{"formula": "orthorhombic Pd5In3", "sg": "Pbam", "case": "+0.5% biaxial strain in the (010) plane", "xc": "PBE", "lattice constant a [Å]": 5.778, "lattice constant b [Å]": 11.27, "lattice constant c [Å]": 4.266, "density [g/cm³]": 10.48, "mean distance to the nearest neighbour [Å]": 2.769, "shortest distance from Pd to its first shell of neighbours [Å]": 2.727, "lab value": "Pd5In3 (Pbam): a = 5.6, b = 11.02, c = 4.239 Å (diffraction, on the paper's own axes)"}
{"formula": "rhombohedral YAlO3", "sg": "R-3", "xc": "HSE06@PBE", "theoretical band gap [eV]": 6.64}
{"formula": "cubic TiS2", "sg": "Fd-3m", "case": "-0.75% biaxial strain in the (001) plane", "xc": "MACE-MPA-0 (machine-learned potential)", "energy relative to the unstrained cell [meV/atom]": 0.427, "mean in-plane stress, positive in tension [GPa]": -0.468}
{"formula": "monoclinic ordered Ga1.5Al0.5O3", "sg": "Cm", "xc": "PBE", "electron effective mass [electron masses]": 0.28}